BaTiSi3O9 [P-6c2] was studied in AM05, where its volume per atom equals 13.5 Å³/atom. In experiments on BaTiSi3O9 (P-6c2), the volume is 13.31 Å³/atom (diffraction).